First-principles data

At the DFT-PBEsol level, GeSn2N4 (space group R3m, rhombohedral) shows a C33 of 387.0 GPa, a C44 of 94.43 GPa, a ν_VRH of 0.256, a Vickers hardness predicted by an empirical model of 16.53 GPa, a longitudinal sound velocity v_l (polycrystalline) of 6.831 km s⁻¹ and an isotropic aggregate V_S of 3.913 km s⁻¹.

According to DFT-r2SCAN, ordered IrPtGe0.5Si1.5 (space group Pm, monoclinic) (uniaxial strain ε = +1% along [100]) has a computed band-gap energy of 0.00 eV.

At the PBE+D3(BJ) level, HfZrS2Se2 (space group Cm) (+2.25% uniaxial strain along [001], other dimensions held) shows a mean nearest-neighbour (NN) spacing of 2.591 Å, a shortest Se nearest-neighbour distance of 2.674 Å and a longest Se–neighbour distance in the first coordination sphere of 2.716 Å.

At the DFT-PBEsol level, K5AgS3 (space group P-62m) (-1.5% biaxial strain in the (0001) plane) (remark: without LO-TO splitting) shows a top zone-centre optical mode of 270 1/cm.

According to DFT (LDA), AlGa3O6 (space group R3) (+1.5% biaxial strain in the (0001) plane) has an electron effective mass of 0.27 m₀.

At the PET-MAD-S 1.6 (machine-learned potential) level, a nanosheet of HfSTe shows a lowest optical phonon frequency at Γ (imaginary shown as negative) of 95.96 1/cm.

According to DFT-PBE, SrCd2As2 (space group P-3m1) has a lowest optical phonon frequency at Γ (imaginary shown as negative) of 59.07 1/cm.

At the DFT-r2SCAN level, Cr3Pb (space group Pm-3n, cubic) (remark: doubtful) shows an incompressibility of 200 GPa.

At the r²SCAN+D4 level, Mg2ZnO3 (space group P-3m1, trigonal) (uniaxial strain ε = +0.8% along [0001]) shows a volume of 9.4 Å³ per atom.

At the PBE+D3(BJ) level, rutile SnO2 shows a lowest optical phonon frequency at Γ (imaginary shown as negative) of 74.90 1/cm.

According to RPBE, a nanosheet of ordered WSe1.5Te0.5 (+1.6% in-plane biaxial strain) has a computed band-gap energy of 1.25 eV.

According to DFT-r2SCAN, a nanosheet of SnPtS2Se2 (+0.5% in-plane uniaxial strain perpendicular to the shortest lattice vector) (remark: doubtful) has an ionization potential (IP) of 5.73 eV.

At the PET-OMAD-S (machine-learned potential) level, ScGeSbTe4 (space group I-4m2, tetragonal) ((001) in-plane biaxial strain of -1.5%) shows an energy difference ΔE with respect to the unstrained lattice of 5.806 meV/atom and a ⟨σ_∥⟩ (tension positive) of -2.206 GPa.

According to DFT-PBE, BaAl2SnO6 (space group R32, rhombohedral) (remark: doubtful: it includes the strain energy of another functional's geometry) has an E_f of -2.26 eV atom⁻¹.

At the PET-OMAD-S (machine-learned potential) level, zinc-blende SnC shows a volume of 15.9 Å³ per atom.

According to DFT-PBE, ordered Li0.5Na0.5Cl0.5Br0.5 (space group R3m, rhombohedral) ((0001) in-plane biaxial strain of +1.5%) has an energy difference ΔE with respect to the unstrained lattice of 1.447 meV/atom and a ⟨σ_∥⟩ (tension positive) of 0.684 GPa.

At the r²SCAN+rVV10 level, VPb3 (space group Pm-3n, cubic) shows a magnetization M of 0.84 Bohr magnetons per atom.

According to DFT-PBE, Ce3ZrO8 (space group C2/c, monoclinic) has a computed band-gap energy of 1.96 eV.

At the DFT (LDA) level, SrW6O18 (space group P6/mmm, hexagonal) (remark: doubtful: it includes the strain energy of another functional's geometry) shows an E_f of -2.61 eV atom⁻¹.

According to DFT-PBE, AlB3P4 (space group P-43m, cubic) has a computed band-gap energy of 0.91 eV.

According to PET-OMat-S (machine-learned potential), WFeB8 (space group C2/m) has a G_Hill of 189.5 GPa, a polycrystalline Young's modulus (Hill) of 458.8 GPa, a ν_VRH of 0.211, a longitudinal sound velocity v_l (polycrystalline) of 8.730 km s⁻¹, an isotropic aggregate V_S of 5.286 km s⁻¹ and a θ_D^el of 870.2 K.

At the DFT-PBEsol level, Ga6PAs5 (space group P3m1, trigonal) (in the Al6PAs5 lattice) shows an electron effective mass of 0.03 m₀.

At the PBE+D3 level, Ga3P2As (space group P3m1, trigonal) ((0001) in-plane biaxial strain of -1.6%) shows an electron effective mass of 0.20 m₀.

When unstrained TiN (Fm-3m) is measured, the shear modulus is 173 GPa (Brillouin scattering) and the Young's modulus is 345 GPa. When unstrained TiN (cubic, Fm-3m) is measured, the C11 is 625 GPa and the C12 is 165 GPa. According to DFT-PBEsol, TiN (space group Fm-3m) (on the lattice of HfN) has a DOS within ~0.2 eV of E_F of 0.545 states/eV per atom, a Fermi velocity averaged over the Fermi surface of 5.797 10⁵ m/s, a G_Hill of 102.1 GPa, a polycrystalline Young's modulus (Hill) of 233.3 GPa, a C11 of 199.3 GPa and a C12 of 63.46 GPa.

In experiments on unstrained Cu2FeSnS4 (I-42m), the volume is 19.91 Å³/atom (diffraction). According to DFT (LDA), Cu2FeSnS4 (space group I-42m, tetragonal) (uniaxial strain ε = +4.5% along [110]) has a volume of 18.9 Å³ per atom.

According to DFT-PBE, SrBaHf2O6 (space group P4/mmm) (+1.6% biaxial strain in the (110) plane, other dimensions held) (remark: without LO-TO splitting) has a top zone-centre optical mode of 695 1/cm.

At the DFT-PBE level, ZrSnO4 (space group Cmmm) shows a static relative permittivity of 21.0.

At the HSE06@PBE level, ordered Si0.5Ge2.5N4 (space group Pm, monoclinic) ((001) in-plane biaxial strain of -1.5%) shows a computed minimum vertical band gap of 4.183 eV.

According to DFT-PBE, Mg4SSeTe2 (space group P3m1) has an E_f of -1.07 eV atom⁻¹.

According to DFT (LDA), Rb4Ca3CdCl12 (space group Im-3m, cubic) has a volume of 27.9 Å³ per atom.

According to PET-OMAD-S (machine-learned potential), WTiO4 (space group Cmmm, orthorhombic) (under biaxial strain of +1.5% in the (001) plane, other dimensions fixed) has an energy difference ΔE with respect to the unstrained lattice of 7.887 meV/atom and a ⟨σ_∥⟩ (tension positive) of 7.643 GPa.

At the vdW-DF-C09 level, CuBiO2 (space group Immm, orthorhombic) ((010) in-plane biaxial strain of -1.5%) (remark: doubtful) shows a harmonic mean of the directional hole effective masses of 1.375 m₀.